DFT results

1. monoclinic NiC₂N₂SeS (Cm): r2SCAN meta-GGA largest spin moment on one atom 1.465 μB
2. orthorhombic iron tetrafluoride (FeF₄) (Cmmm), under uniaxial strain of +1.5% in the [100] direction: MS0 (remark: not the ground state) largest spin moment on one atom 3.293 μB
3. rhombohedral BaMoF₆ (R-3m): PBEsol+U largest spin moment on one atom 1.343 μB
4. tetragonal oxygen (O) (P4₂/mnm), at 4.5 GPa: HSE06+D3 largest spin moment on one atom 0.830 μB
5. rhombohedral RbFeF₆ (R-3m), cell parameters taken from RbRuF₆: DFT (PBEsol) largest spin moment on one atom 2.243 μB
6. Cs2MoOCl5 (I4mm): PBEsol+U largest spin moment on one atom 0.961 μB
7. tetragonal Li₃UO₄ (I4/mmm), ε = +3% along [100], all other strain components zero: OFR2 largest spin moment on one atom 1.050 μB, energy relative to the unstrained cell 6.199 meV/atom, uniaxial stress, positive in tension 6.731 GPa
8. trigonal SnVS₃Se (P3m1): HSEsol largest spin moment on one atom 1.394 μB
9. orthorhombic copper metasilicate (CuSiO₃) (Pmma), biaxially strained by +0.5% in the (001) plane: vdW-DF-C09 (remark: not the ground state) largest spin moment on one atom 0.613 μB
10. tetragonal AgCuAsO₄ (I-4): rev-vdW-DF2 largest spin moment on one atom 0.535 μB
11. cubic CaMnCr₄Se₈ (F-43m), under uniaxial strain of -0.5% in the [111] direction: HISS largest spin moment on one atom 4.607 μB, energy relative to the unstrained cell 0.139 meV/atom, uniaxial stress, positive in tension -0.385 GPa
12. tetragonal iron(III) tantalate (FeTaO₄) (I-4m2), (001) biaxial strain, ε_∥ = -3.6%, ε_⊥ = 0: r2SCAN+rVV10 (remark: doubtful: the result may have an error that comes from the set-up or the analysis) largest spin moment on one atom 3.841 μB; vs expt.: unstrained FeTaO4 (P42/mnm): ordered moment = 2.96 μB (for Fe, 77 K)
13. NaLi2MoF6 (R-3), +3% uniaxial strain along [0001]: DFT (PBEsol) largest spin moment on one atom 1.924 μB, energy relative to the unstrained cell 2.622 meV/atom, uniaxial stress, positive in tension 2.420 GPa
14. rhombohedral SrCoF₆ (R-3m), under uniaxial strain of +2.25% in the [1-100] direction: MVS largest spin moment on one atom 3.583 μB
15. NiSnO3 (R-3), -2.25% uniaxial strain along [11-20]: r2SCAN+rVV10 largest spin moment on one atom 1.691 μB
16. cubic Sr₂RuAlO₆ (Fm-3m), (001) biaxial strain, ε_∥ = +1.5%, ε_⊥ = 0: r2SCAN meta-GGA (remark: not the ground state) largest spin moment on one atom 1.718 μB, energy relative to the unstrained cell 6.659 meV/atom, mean in-plane stress, positive in tension 5.971 GPa
17. trigonal CsNaCrCl₆ (P312): r2SCAN+rVV10 largest spin moment on one atom 2.262 μB
18. full-Heusler TiFe₂Ge, cell parameters taken from TiFe₂Si: DFT (PBEsol) largest spin moment on one atom 0.000 μB
19. rhombohedral bismuth ferrite (R3c), (0001) biaxial strain, ε_∥ = -3%, ε_⊥ = 0: LDA+U largest spin moment on one atom 4.080 μB; vs expt.: unstrained BiFeO3 (rhombohedrally distorted perovskite, R3c): ordered moment = 4.11 μB (single crystal, for Fe)
20. cubic Ba₂CrNbO₆ (Fm-3m): r2SCAN meta-GGA (remark: not the ground state) largest spin moment on one atom 2.536 μB
21. rhombohedral NaRuF₆ (R-3): r2SCAN+SOC largest spin moment on one atom 2.184 μB, largest orbital moment on one atom, in size 0.032 μB
22. tetragonal CaMo₂O₄ (I4₁/amd): rSCAN largest spin moment on one atom 2.182 μB
23. orthorhombic CuSiSO₂ (Pmc2₁), at 4 GPa: r2SCAN+D3(BJ) (remark: doubtful: the k-mesh, or the interpolation on it, may be too coarse) largest spin moment on one atom 0.269 μB
24. tetragonal GdCuOSe (P4/nmm), ε = +2.25% along [100], all other strain components zero: r2SCAN meta-GGA largest spin moment on one atom 6.913 μB, energy relative to the unstrained cell 4.703 meV/atom, uniaxial stress, positive in tension 3.933 GPa